First-principles data

| Crystal | Symmetry | System | Theory | Result | lab value |
|---|---|---|---|---|---|
| (111) Ba2Ag5Sn3 surface | #99 | - | r2SCAN+rVV10 | surface energy σ 0.85 J m-2 | - |
| BaPbGeO4 | #19 | neutral oxygen vacancy, O-rich regime | DFT-r2SCAN | defect formation energy 3.73 eV | - |
| (110) BaAl3Si surface | #107 | - | DFT-r2SCAN | electron work function 3.40 eV | - |
| BaTa2V2O11 | #166 | - | DFT-HSE06 | calculated VBM–CBM gap 4.18 eV | band gap = 2.36 eV (powder, UV-vis diffuse reflectance) |
| Nb8Mn | #139 | - | DFT-r2SCAN | highest magnetic moment on any atom 3.11 μB; saturation magnetization 0.11 T; magnitude of the spin polarization at the Fermi level 20 %; min(E_non-FM) − E_FM 11 meV per magnetic atom | - |
| Sc6IrAg5 | Cmmm | (041) surface | DFT-r2SCAN | surface energy σ 1.26 J m-2 | - |
| Ti6Pd7Al16 | Fm-3m | - | r2SCAN+rVV10 | atomic volume 15.4 Å^3/atom | - |
| silicon monotelluride | #160 | - | vdW-DF3-opt2 | atomic volume 25.0 Å^3/atom | - |
| Zr5Ir3 | P63/mcm | (10-12) surface | DFT-r2SCAN | electron work function 3.90 eV | - |
| RhPd7 | #225 | - | DFT-r2SCAN | shear modulus 64 GPa; Young's modulus E 173 GPa | - |
| Pd6PbTe2 | #107 | - | DFT-r2SCAN | bulk modulus K 102 GPa | - |
| Ga3O3(PO4) | #160 | - | DFT-HSE06 | calculated direct band gap 5.51 eV; calculated band gap with SOC 5.51 eV | - |
| (011) Y16Al15CrO48 surface | #2 | - | DFT-r2SCAN | surface energy σ 1.72 J m-2 | - |
| (107) Co2Ni3 surface | #139 | - | DFT-r2SCAN | electron work function 4.77 eV | - |
| BiTe2 | #12 | - | rev-vdW-DF2 | heat of formation -0.13 eV per atom | - |
| stannite-type CZGeS | - | - | the study of doping limits (r2SCAN, against HSE06's band edges) | n-type doping limit below the CBM 0.802 eV; p-type pinning energy relative to the VBM 0.21 eV | - |